Calculations on PtNiSi<sub>2</sub> [#26] with r²SCAN yield an electronic density of states at the Fermi level N(E<sub>F</sub>) of 0.214 states/eV per atom. Calculations on γ-TiCu [P4/nmm] with WC yield an electronic density of states at the Fermi level N(E<sub>F</sub>) of 0.620 states/eV per atom and a mean magnitude of the group velocity on the Fermi surface of 3.912 10⁵ m/s. Calculations on Ta<sub>5</sub>Nb [#10] with r2SCAN+D3(BJ)-ATM yield an electronic density of states at the Fermi level N(E<sub>F</sub>) of 1.172 states/eV per atom. With DFT-LDA, we obtain for the (001) surface plane of HfGa2-type TiAl<sub>2</sub> (6.0 Å film) an electronic density of states at the Fermi level N(E<sub>F</sub>) of 0.342 states/eV per atom. With RPBE, we obtain for Si2CGe [R3m] an electronic density of states at the Fermi level N(E<sub>F</sub>) of 0.223 states/eV per atom and a mean magnitude of the group velocity on the Fermi surface of 8.234 10⁵ m/s. Calculations on the (111) surface plane of fcc elemental rhodium (8.7 Å film) with GGA-PBEsol yield an electronic density of states at the Fermi level N(E<sub>F</sub>) of 1.407 states/eV per atom. With GGA-PBE, we obtain for TiSnSe<sub>4</sub> [#10] an electronic density of states at the Fermi level N(E<sub>F</sub>) of 0.287 states/eV per atom. With SCC-DFTB (tight binding), we obtain for metallic silver [#225] an electronic density of states at the Fermi level N(E<sub>F</sub>) of 0.340 states/eV per atom and a mean magnitude of the group velocity on the Fermi surface of 11.64 10⁵ m/s. Calculations on Ni<sub>2</sub>GeSi [#11] with GGA-PBE yield an electronic density of states at the Fermi level N(E<sub>F</sub>) of 0.269 states/eV per atom. With GGA-PBEsol, we obtain for iron monoxide [#131] (remark: not the ground state) an electronic density of states at the Fermi level N(E<sub>F</sub>) of 0.914 states/eV per atom, a spin polarization near the Fermi level of -69.30 % and a largest atomic spin magnetic moment of 2.093 μB. When FeO (Fm-3m) is measured, the ordered moment is 4.03 μB (for Fe, for the composition Fe₀.₉₉O, at 8 K, by neutron diffraction, on a powder). With GGA-PBE, we obtain for the (0001) surface plane of MnCo<sub>2</sub> [#164] (6.0 Å film) (remark: doubtful) an electronic density of states at the Fermi level N(E<sub>F</sub>) of 1.490 states/eV per atom. With DFT-LDA, we obtain for the (110) surface of ScTaRu2 [Fm-3m] (11.1 Å film) an electronic density of states at the Fermi level N(E<sub>F</sub>) of 0.757 states/eV per atom.